Q: What does r2SCAN meta-GGA give for B1 titanium monocarbide?
A: The mean atomic volume is 10.1 Å^3/atom.
As measured, it has a volume of 10.13 Å³/atom (diffraction).

Q: What does DFT (PBEsol) give for a (0001)-oriented surface of beta-tin(IV) nitride (3.4 Å film)?
A: The surface energy γ is 0.90 J/m².

Task: estimate the WC result for a neutral Sb vacancy in SbTe2 in P-3m1 (27-atom cell).
Answer: density of electronic states g(E) within roughly 0.4 eV on either side of the Fermi level 0.648 states/eV per atom

Q: What does DFT (PBEsol) give for the (110) surface of Ni3In2Bi2 in C2/m (4.0 Å film)?
A: The density of electronic states g(E) within roughly 0.2 eV on either side of the Fermi level is 0.735 states/eV per atom.

Q: What does DFT (PBE) give for a (101)-oriented surface of molybdenum mononitride in I4/mmm, tetragonal (11.0 Å film)?
A: The mean nearest-neighbor separation is 1.993 Å, the slab thickness between the outermost nuclei is 9.972 Å and the closest atom–atom distance is 1.820 Å.

Q: What does r2SCAN meta-GGA give for an As-for-Si substitution (site 2 of 3) in Ge7Si3 in Cm, monoclinic (1 in 9) (remark: doubtful: it includes the strain energy of another functional's geometry)?
A: The substitution energy is 0.64 eV.

Q: What does PET-OMat-S+D3(BJ) (machine-learned potential) give for Bi3SbI12 in R3, rhombohedral?
A: The incompressibility is 11 GPa.

Task: estimate the DFT (PBE) result for LuGaO3 in R3c.
Answer: mean atomic volume 11.7 Å^3/atom

Q: What does DFT (PBE) give for a thin (101)-oriented layer of RuNi (about 8 Å thick ({111} on the underlying cubic axes), with Al for the outermost Ni)?
A: The mean nearest-neighbor separation is 2.553 Å, the vertical distance between the top and bottom atoms is 6.558 Å and the shortest interatomic distance between a substituted site and the remainder of the film is 2.559 Å.

Task: estimate the DFT-LDA result for a (110)-oriented surface of rock salt magnesium selenide in Fm-3m, cubic (5.8 Å film) (remark: doubtful: it includes the strain energy of another functional's geometry).
Answer: surface energy γ 1.02 J/m²

Q: What does DFT-LDA give for a (100)-oriented surface of WGeSi in I4mm, tetragonal (8.1 Å film)?
A: The work function is 5.09 eV.

Q: What does PBEsol+D3(BJ) give for an atomically thin sheet of BiSbSTe2 in R3m, rhombohedral (3 layers) (remark: doubtful: so small a gap may close between the k-points)?
A: The calculated bandgap is 0.03 eV.